{"compound": "Cs1 Cu3 S2", "space_group": "No. 164", "system": "-4.5% uniaxial strain along [1-100]", "method": "DFT-PBE", "a-axis lattice constant [Å]": 5.264, "theoretical density [g/cm^3]": 3.798, "mean nearest-neighbor separation [Å]": 2.416, "distance from Cs to its farthest first-shell neighbor [Å]": 3.633}
{"compound": "CaCu5-type GdCo₅", "method": "DFT-PBE", "a-axis lattice constant [Å]": 4.930, "cell length c [Å]": 3.954, "theoretical density [g/cm^3]": 9.018, "mean nearest-neighbor separation [Å]": 2.504, "minimum first-shell distance around Co [Å]": 2.436, "distance from Co to its farthest first-shell neighbor [Å]": 2.465, "lab value": "a = 4.98, c = 3.98 Å, density 8.828 g/cm³ (CaCu5 type, X-ray density)"}
{"compound": "As3 Hf1 Se1 Zr1", "space_group": "No. 99", "method": "DFT (LDA)", "a-axis lattice constant [Å]": 3.732, "cell length c [Å]": 7.907, "theoretical density [g/cm^3]": 8.647, "mean nearest-neighbor separation [Å]": 2.740, "minimum first-shell distance around Hf [Å]": 2.789, "distance from Hf to its farthest first-shell neighbor [Å]": 2.806}
{"compound": "ordered Mg₀.₅Zn₀.₅O", "space_group": "No. 156", "system": "-3% uniaxial strain along [0001]", "method": "DFT-PBEsol", "a-axis lattice constant [Å]": 3.300, "cell length c [Å]": 4.976, "theoretical density [g/cm^3]": 4.306, "mean nearest-neighbor separation [Å]": 1.971, "minimum first-shell distance around Mg [Å]": 1.964, "distance from Mg to its farthest first-shell neighbor [Å]": 1.987}
{"compound": "Ge2 Sn1", "space_group": "No. 187", "system": "-1% biaxial strain in the (0001) plane", "method": "DFT-PBE", "a-axis lattice constant [Å]": 4.229, "cell length c [Å]": 21.23, "theoretical density [g/cm^3]": 5.332, "mean nearest-neighbor separation [Å]": 2.556, "minimum first-shell distance around Ge [Å]": 2.492, "distance from Ge to its farthest first-shell neighbor [Å]": 2.694}
{"compound": "Mo1 Si8 Ti3", "space_group": "No. 21", "system": "+1% biaxial strain in the (001) plane", "method": "DFT-PBEsol", "a-axis lattice constant [Å]": 4.768, "lattice parameter b [Å]": 8.240, "cell length c [Å]": 8.460, "theoretical density [g/cm^3]": 4.638, "mean nearest-neighbor separation [Å]": 2.509, "minimum first-shell distance around Si [Å]": 2.494}
{"compound": "As1 In6 Sb5", "space_group": "No. 156", "system": "+1% biaxial strain in the (0001) plane", "method": "DFT-r2SCAN", "a-axis lattice constant [Å]": 4.634, "cell length c [Å]": 22.31, "theoretical density [g/cm^3]": 5.495, "mean nearest-neighbor separation [Å]": 2.801, "minimum first-shell distance around Sb [Å]": 2.834, "distance from Sb to its farthest first-shell neighbor [Å]": 2.850}
{"compound": "Al1 In1 N3 Sc1", "space_group": "No. 156", "system": "+1.5% uniaxial strain along [11-20]", "method": "DFT-r2SCAN", "a-axis lattice constant [Å]": 3.124, "cell length c [Å]": 30.47, "theoretical density [g/cm^3]": 5.841, "mean nearest-neighbor separation [Å]": 2.160, "minimum first-shell distance around Sc [Å]": 2.200, "distance from Sc to its farthest first-shell neighbor [Å]": 2.246}
{"compound": "S2 Se2 Ta1 W1", "space_group": "No. 156", "system": "at 4 GPa", "method": "PBE+D3(BJ)", "a-axis lattice constant [Å]": 3.248, "cell length c [Å]": 11.92, "theoretical density [g/cm^3]": 8.944, "mean nearest-neighbor separation [Å]": 2.465, "minimum first-shell distance around Se [Å]": 2.532, "distance from Se to its farthest first-shell neighbor [Å]": 2.564}
{"compound": "AlBiFe2O6", "space_group": "R3", "system": "-0.75% uniaxial strain along [0001]", "method": "DFT-PBEsol", "a-axis lattice constant [Å]": 5.208, "cell length c [Å]": 13.75, "theoretical density [g/cm^3]": 6.840, "mean nearest-neighbor separation [Å]": 1.965, "minimum first-shell distance around O [Å]": 1.910, "distance from O to its farthest first-shell neighbor [Å]": 2.123}
{"compound": "Hf1 N8 Nb7", "space_group": "No. 47", "method": "DFT-PBEsol", "a-axis lattice constant [Å]": 3.106, "lattice parameter b [Å]": 6.219, "cell length c [Å]": 8.776, "theoretical density [g/cm^3]": 9.217, "mean nearest-neighbor separation [Å]": 2.183}
{"compound": "ordered RuGe₀.₂₅Si₀.₇₅", "space_group": "No. 146", "method": "DFT-PBEsol", "a-axis lattice constant [Å]": 6.657, "cell length c [Å]": 8.254, "theoretical density [g/cm^3]": 8.824, "mean nearest-neighbor separation [Å]": 2.397}
{"compound": "Ca2MnF6", "space_group": "Cmce", "method": "PBE+U", "a-axis lattice constant [Å]": 14.95, "lattice parameter b [Å]": 5.658, "cell length c [Å]": 5.659}
{"compound": "Ag3VO4", "space_group": "P-1", "method": "DFT-r2SCAN", "a-axis lattice constant [Å]": 4.987, "lattice parameter b [Å]": 5.619, "cell length c [Å]": 9.560, "theoretical density [g/cm^3]": 6.298, "mean nearest-neighbor separation [Å]": 1.915, "minimum first-shell distance around Ag [Å]": 2.155}
{"compound": "Eu3FeZn5", "space_group": "R-3", "method": "PBE+U", "a-axis lattice constant [Å]": 8.445, "cell length c [Å]": 19.82}
{"compound": "ordered GeSb₂Se₀.₅Te₃.₅", "space_group": "No. 8", "system": "-2.4% uniaxial strain along [010]", "method": "r2SCAN+rVV10", "a-axis lattice constant [Å]": 28.25, "lattice parameter b [Å]": 4.114, "cell length c [Å]": 7.334, "theoretical density [g/cm^3]": 6.286, "mean nearest-neighbor separation [Å]": 2.929, "minimum first-shell distance around Te [Å]": 2.785}
{"compound": "C6 Mo1 Si2 Ti3", "space_group": "No. 5", "system": "-1% biaxial strain in the (001) plane", "method": "DFT-r2SCAN", "a-axis lattice constant [Å]": 10.14, "lattice parameter b [Å]": 4.531, "cell length c [Å]": 6.604, "theoretical density [g/cm^3]": 4.224, "mean nearest-neighbor separation [Å]": 1.938, "minimum first-shell distance around Mo [Å]": 1.985}
{"compound": "B27 FeB", "system": "-1.2% biaxial strain in the (001) plane", "method": "DFT-PBE", "a-axis lattice constant [Å]": 5.345, "lattice parameter b [Å]": 2.911, "cell length c [Å]": 4.035, "theoretical density [g/cm^3]": 7.053, "mean nearest-neighbor separation [Å]": 1.951, "minimum first-shell distance around B [Å]": 1.783, "lab value": "FeB (Pnma): a = 5.502, b = 2.948, c = 4.06 Å (300 K, diffraction, on the paper's own axes); unstrained FeB (Pnma): density 6.75 g/cm³"}
{"compound": "ordered PbSn₂S₀.₅Se₂.₅", "space_group": "No. 8", "system": "-1% uniaxial strain along [001]", "method": "DFT-r2SCAN", "a-axis lattice constant [Å]": 22.18, "lattice parameter b [Å]": 4.270, "cell length c [Å]": 7.479, "theoretical density [g/cm^3]": 6.533, "mean nearest-neighbor separation [Å]": 2.875, "minimum first-shell distance around S [Å]": 2.718}
{"compound": "GeSe2O6", "space_group": "P21/c", "method": "DFT-r2SCAN", "a-axis lattice constant [Å]": 5.077, "lattice parameter b [Å]": 6.857, "cell length c [Å]": 8.838, "theoretical density [g/cm^3]": 4.257, "mean nearest-neighbor separation [Å]": 1.740, "lattice parameter β (conventional cell) [°]": 124.1, "lab value": "density 4.336 g/cm³ (α, monoclinic, single crystal, X-ray density from lattice parameters)"}
{"compound": "Cd5 S5 Se1 Zn1", "space_group": "No. 3", "system": "-3% uniaxial strain along [001]", "method": "DFT-r2SCAN", "a-axis lattice constant [Å]": 5.907, "lattice parameter b [Å]": 5.927, "cell length c [Å]": 8.947, "theoretical density [g/cm^3]": 4.849, "mean nearest-neighbor separation [Å]": 2.469, "minimum first-shell distance around Zn [Å]": 2.344}
{"compound": "C1 N3 Nb4", "space_group": "No. 25", "system": "at 6 GPa", "method": "DFT-PBE", "a-axis lattice constant [Å]": 2.966, "lattice parameter b [Å]": 5.708, "cell length c [Å]": 5.127, "theoretical density [g/cm^3]": 8.144, "mean nearest-neighbor separation [Å]": 2.219, "minimum first-shell distance around Nb [Å]": 2.213}
{"compound": "Cs2Nb2I3Br3", "space_group": "Amm2", "system": "-0.5% biaxial strain in the (001) plane", "method": "DFT (LDA)", "a-axis lattice constant [Å]": 5.722, "lattice parameter b [Å]": 7.947, "cell length c [Å]": 14.16, "theoretical density [g/cm^3]": 5.530, "mean nearest-neighbor separation [Å]": 2.860, "minimum first-shell distance around Br [Å]": 2.670}
{"compound": "Al5 Nb1", "space_group": "No. 182", "system": "-1.6% uniaxial strain along [0001]", "method": "DFT-PBE", "a-axis lattice constant [Å]": 5.038, "cell length c [Å]": 8.905, "theoretical density [g/cm^3]": 3.865, "mean nearest-neighbor separation [Å]": 2.785, "minimum first-shell distance around Al [Å]": 2.781, "distance from Al to its farthest first-shell neighbor [Å]": 2.954}